Computed values

At the DFT-PBE level, Li2SrTa2O7 in I4/mmm (+1.2% biaxial strain in the (001) plane) shows a unit-cell parameter a of 4.022 Å, a cell length c of 18.24 Å, a theoretical density of 6.477 g/cm^3, a mean nearest-neighbour distance of 2.056 Å, a minimum distance from Li to its nearest neighbors of 2.094 Å and a largest Li–ligand distance in the first coordination shell of 2.094 Å. Experimentally, unstrained Li2SrTa2O7 (I4/mmm) has a = 3.95, c = 18.2 Å (diffraction).
According to r2SCAN+D3(BJ), trigonal SnGeSe<sub>4</sub> in P-3m1, no. 164 has a unit-cell parameter a of 3.712 Å, a cell length c of 12.35 Å, a theoretical density of 5.717 g/cm^3, a mean nearest-neighbour distance of 2.637 Å, a minimum distance from Sn to its nearest neighbors of 2.682 Å and a largest Sn–ligand distance in the first coordination shell of 2.682 Å.